Simulation summary

1. 3C-aluminum nitride: PBE static dielectric constant 8.6 [observed: AlN (F-43m): static permittivity = 8.07 (film, from the ellipsometric dielectric function)]
2. tetragonal TiSnSr2O6 in I4/m: PBEsol static dielectric constant 30.8
3. α-Al2O3 in R-3c, at 6 GPa: PBEsol static dielectric constant 9.7 [observed: Al2O3 (α, R-3c) at ambient pressure: static permittivity = 9.5 (ceramic, approximate)]
4. rhombohedral ordered Sc0.5Al0.5N in R-3m: PBE static dielectric constant 33.8
5. 3R-WS2 in R3m, -1.5% biaxial strain in the (0001) plane: PBE+D3(BJ) static dielectric constant 11.7
6. orthorhombic ordered Ge0.5Si0.5O2 in Cmmm, +3% uniaxial strain along [010]: PBEsol static dielectric constant 15.5
7. monoclinic Sn3HfO8 in P2, on the lattice of HfTi3O8: PBE static dielectric constant 20.1
8. CdZnCl4 in P2/m: PBE+D3(BJ) static dielectric constant 8.3
9. α-quartz germanium oxide in P3221: PBE static dielectric constant 6.4 [observed: GeO2 (P42/mnm): static permittivity = 14.5 (single crystal, in the basal plane, infrared reflectance)]
10. orthorhombic ordered Cd0.5Zn0.5S in Pmn21: PBE static dielectric constant 9.9
11. AlBN2 in P3m1, -4.5% biaxial strain in the (0001) plane, other dimensions held: PBEsol static dielectric constant 9.1
12. alpha-BiBO in C2, -2.4% uniaxial strain along [001], other dimensions held: PBEsol static dielectric constant 8.2 [observed: unstrained BiB3O6 (α, C2): static permittivity = 12 (single crystal, 298 K, component eps11, constant stress)]
13. tetragonal ordered Ga0.5Al0.5N in P4/mmm, -1% uniaxial strain along [001]: PBE static dielectric constant 35.1
14. trigonal cadmium metaarsenate in P-31m, +1.5% biaxial strain in the (0001) plane, other dimensions held: PBEsol static dielectric constant 12.0
15. 3C-silicon carbide in F-43m, +4.5% shear strain between [001] and [110]: PBE static dielectric constant 10.4 [observed: unstrained SiC (3C, F-43m): static permittivity = 9.7 (298 K)]
16. orthorhombic beryllium bromide in Ibam, +1.5% uniaxial strain along [001]: PBE+D3(BJ) static dielectric constant 4.1